- Al3B4 [R-3m], spin-orbit: if heavy: anisotropic Eliashberg theory in r²SCAN anisotropic Eliashberg T_c (r2SCAN, with any spin-orbit correction) 3.2 K
- chalcopyrite CuGaS2 [I-42d]: TASK calculated VBM–CBM gap 1.9 eV; vs experimental value: band gap = 2.5 eV (10 K, free-exciton photoluminescence)
- B22P3S4 [P-3m1]: hybrid DFT (HSE06) calculated VBM–CBM gap 3.9 eV
- BaPd3Ti4O12 [I23]: DFT (r2SCAN) V/N 11 A^3/atom